Task: estimate the SOGGA result for Al2Li in Fm-3m.
Answer: density of electronic states g(E) within roughly 0.2 eV on either side of the Fermi level 0.359 states/eV per atom and Fermi velocity averaged over the Fermi surface 11.15 10⁵ m/s

Q: What does rev-vdW-DF2 give for Ir2La2Ni in Immm?
A: The density of electronic states g(E) within roughly 0.2 eV on either side of the Fermi level is 0.516 states/eV per atom.

Q: What does PBEsol give for Cd4MgO5 in I4/m ((100) plane strained biaxially by +2%)?
A: The density of electronic states g(E) within roughly 0.2 eV on either side of the Fermi level is 0.114 states/eV per atom, the E_strain is 5.990 meV atom⁻¹ and the mean biaxial stress (tension positive) is 3.756 GPa.

Task: estimate the LAK result for Cu3Au-type Mn3Pt.
Answer: density of electronic states g(E) within roughly 0.2 eV on either side of the Fermi level 0.720 states/eV per atom, Fermi velocity averaged over the Fermi surface 3.352 10⁵ m/s, spin polarization around the Fermi energy -58.09 % and maximum local spin moment 3.941 Bohr magnetons
Experiment gives it an ordered moment of 3 μB (for Mn, 77 K, neutron powder diffraction).

Task: estimate the PBEsol result for GeLaNi in I41md.
Answer: density of electronic states g(E) within roughly 0.2 eV on either side of the Fermi level 0.745 states/eV per atom, Voigt–Reuss–Hill shear modulus 32.41 GPa, Young's modulus E in the Hill approximation 87.54 GPa, elastic tensor component C11 140.5 GPa, elastic tensor component C12 69.48 GPa and elastic tensor component C13 77.30 GPa

Task: estimate the LDA result for Al2IrPt in Pmmm.
Answer: density of electronic states g(E) within roughly 0.2 eV on either side of the Fermi level 0.251 states/eV per atom and Fermi velocity averaged over the Fermi surface 8.726 10⁵ m/s

Q: What does r²SCAN give for Cu4Si in I4/m?
A: The density of electronic states g(E) within roughly 0.2 eV on either side of the Fermi level is 0.245 states/eV per atom.

Task: estimate the HSE06 result for Ga5Nb2Zn in Cmmm (fixed Hf2ZnGa5 cell).
Answer: density of electronic states g(E) within roughly 0.2 eV on either side of the Fermi level 0.258 states/eV per atom

Task: estimate the OFR2 result for Au2Cu3 in I4/mmm.
Answer: density of electronic states g(E) within roughly 0.2 eV on either side of the Fermi level 0.292 states/eV per atom

Task: estimate the LDA result for CuF6PdRb2 in Fm-3m.
Answer: density of electronic states g(E) within roughly 0.2 eV on either side of the Fermi level 0.372 states/eV per atom and maximum local spin moment 0.000 Bohr magnetons

Q: What does mBEEF give for CoNi5 in P4/mmm (under uniaxial strain of +1.6% in the [110] direction, other dimensions fixed)?
A: The density of electronic states g(E) within roughly 0.2 eV on either side of the Fermi level is 1.021 states/eV per atom, the spin polarization around the Fermi energy is -74.15 % and the maximum local spin moment is 1.964 Bohr magnetons.

Q: What does r²SCAN give for Ge2HfN2Zr3 in P3m1?
A: The density of electronic states g(E) within roughly 0.2 eV on either side of the Fermi level is 0.381 states/eV per atom.

Task: estimate the PBEsol result for GeNiPtSi in Pmm2.
Answer: density of electronic states g(E) within roughly 0.2 eV on either side of the Fermi level 0.246 states/eV per atom, Fermi velocity averaged over the Fermi surface 6.205 10⁵ m/s, Voigt–Reuss–Hill shear modulus 58.96 GPa, Young's modulus E in the Hill approximation 158.7 GPa, Hill-averaged Poisson ratio 0.346 and longitudinal sound velocity v_l (polycrystalline) 4.822 km s⁻¹

Q: What does PBEsol give for La3SiZn2 in Cmmm (fixed La3Zn2Ga cell)?
A: The density of electronic states g(E) within roughly 0.2 eV on either side of the Fermi level is 0.811 states/eV per atom, the directionally averaged bare plasma frequency is 2.933 eV and the mean ρ_0 × λ over crystal directions is 20.25 10⁻¹⁶ Ω m².

Task: estimate the MS-B86bl result for WV in Fd-3m.
Answer: density of electronic states g(E) within roughly 0.2 eV on either side of the Fermi level 0.914 states/eV per atom

Task: estimate the r2SCAN-L result for Mg3S4Sn in P4/mmm (shear strain of +5.4% between the [100] and [001] directions).
Answer: density of electronic states g(E) within roughly 0.2 eV on either side of the Fermi level 0.020 states/eV per atom, E_strain 6.666 meV atom⁻¹ and shearing stress 2.027 GPa